Simulation summary

Ta2Mo2O11 (space group R-3m, rhombohedral), at 4 GPa by MACE-MPA-0+D3(BJ) (machine-learned potential) (remark: without LO-TO splitting) -> highest optical phonon frequency at Γ 1039 cm-1
Mg2STe (space group P3m1, trigonal) by DFT (PBEsol) (remark: without LO-TO splitting) -> highest optical phonon frequency at Γ 344 cm-1
WAl (space group Cmmm, orthorhombic) by DFT (PBEsol) (remark: without LO-TO splitting) -> highest optical phonon frequency at Γ 360 cm-1
Pd2SeTe (space group P-6m2, hexagonal), -1% (0001) biaxial strain by DFT (PBE) (remark: without LO-TO splitting) -> highest optical phonon frequency at Γ 167 cm-1
SnSiO4 (space group Cmmm), +2.4% biaxial strain in the (010) plane, other dimensions held by rigid-ion Morse (force field) (remark: without LO-TO splitting) -> highest optical phonon frequency at Γ 886 cm-1
lithium bromide (space group P6_3/mmc, hexagonal), -3% (10-10) biaxial strain by PBE+D2 (remark: without LO-TO splitting) -> highest optical phonon frequency at Γ 480 cm-1 [measured: LiBr (Fm-3m): highest zone-centre phonon = 171 cm⁻¹ (film, 295 K, far-infrared transmission minimum)]
LiCoOSe (space group R3m, rhombohedral) by DFT (PBEsol) (remark: without LO-TO splitting) -> highest optical phonon frequency at Γ 400 cm-1
rock-salt titanium(III) nitride by DFT (PBE) (remark: without LO-TO splitting) -> highest optical phonon frequency at Γ 508 cm-1
Sr2ScNbO6 (space group Pmm2) by MACE-MPA-0 (machine-learned potential) (remark: without LO-TO splitting) -> highest optical phonon frequency at Γ 761 cm-1
Cd4SSeTe2 (space group P-42m) by DFT (PBEsol) (remark: without LO-TO splitting) -> highest optical phonon frequency at Γ 243 cm-1
indium monobismuthide (space group P4/nmm, tetragonal), uniaxial strain ∥ [001]: -1.2% by PBE+D3(BJ) (remark: doubtful: the pseudopotential, basis or grid may have caused an error; without LO-TO splitting) -> highest optical phonon frequency at Γ 125 cm-1
LaBiSc2O6 (space group P4/mmm, tetragonal) by SevenNet-l3i5 (machine-learned potential) (remark: without LO-TO splitting) -> highest optical phonon frequency at Γ 695 cm-1